Calculated properties

Formula  Symmetry  Case  lab value  Method  Remark  Result
orthorhombic N2O  Pnma  pressure: 8 GPa  -  GAM  doubtful  hole eff. mass (directional harmonic avg.) 3.098 m_e
cubic IrIn4  Im-3m  in the CoIn4 lattice  -  DFT (LDA)  -  density of states within about 0.2 eV of the Fermi energy 0.715 states/eV per atom
triclinic Y2Al3InN6  P1  -  -  DFT-PBEsol  -  strong-absorption onset (α = 10 μm⁻¹) 3.247 eV; power reflection coefficient at 589 nm 21.95 %; index of refraction n for 589 nm light 2.763; imaginary part of the refractive index at 589 nm 0.000; index of refraction n for 193 nm light 1.956; imaginary part of the refractive index at 193 nm 1.760
orthorhombic KLaTi2O6  Amm2  -  -  MACE-MPA-0 (machine-learned potential)  -  E_f -3.2 eV atom⁻¹
trigonal Ga2B2As3Sb  P3m1  -  -  DFT (r2SCAN)  -  unit-cell edge length a 3.746 Å; lattice constant c 12.72 Å; crystal density 5.455 g/cm^3; mean nearest-neighbour distance 2.240 Å; shortest Sb–neighbor distance in the first coordination shell 2.507 Å; first-shell Sb bond distance (max.) 2.611 Å
orthorhombic Au3AsS4  Pmn21  -  -  TPSS  doubtful: it includes the strain energy of another functional's geometry  E_f 0.1 eV atom⁻¹
tetragonal AlPd2Cu  P4/mmm  -  -  hybrid DFT (HSE06)  -  density of states within about 0.2 eV of the Fermi energy 0.178 states/eV per atom; average electron speed at the Fermi level 7.224 10⁵ m/s; Hill shear modulus 63.56 GPa; E_VRH 168.6 GPa; single-crystal elastic constant C11 233.5 GPa; single-crystal elastic constant C12 106.8 GPa
CBr3F  Pnma  -  -  PET-MAD-S 1.6+D3(BJ) (machine-learned potential)  -  E_f -0.5 eV atom⁻¹
orthorhombic BaCu2Se2  -  biaxially strained by +1.2% in the (001) plane  unstrained BaCu2Se2 (Pnma): band gap 1.63 eV (diffuse reflectance)  evGW0@r2SCAN  -  computed Eg 1.3 eV
cubic Ti6CoBi  Pm-3  pressure: 6 GPa  -  r2SCAN+SOC  -  atomic volume 16 Å3/atom
AgInSeTe  R3m  +2.4% biaxial strain in the (0001) plane  -  DFT (r2SCAN)  -  atomic volume 32 Å3/atom
trigonal Mn3Co3Ni4  P3m1  -  -  MACE-MPA-0 (machine-learned potential)  without LO-TO splitting  highest-frequency Γ mode without LO–TO splitting 252 cm^-1
orthorhombic PdGeS  Pca21  biaxially strained by +0.75% in the (010) plane  -  DFT-PBEsol  -  atomic volume 17 Å3/atom
triclinic C8H9NSe  P-1  +1.5% biaxial (001) strain at constant perpendicular cell length  -  HSEsol  doubtful  hole eff. mass (directional harmonic avg.) 1.602 m_e
W3FeS4  P-1  -  -  DFT (r2SCAN)  -  net magnetic moment μ 0.5 μ_B/atom
tetragonal V5Se4  I4/m  -  -  hybrid DFT (HSE06)  -  computed Eg 0.0 eV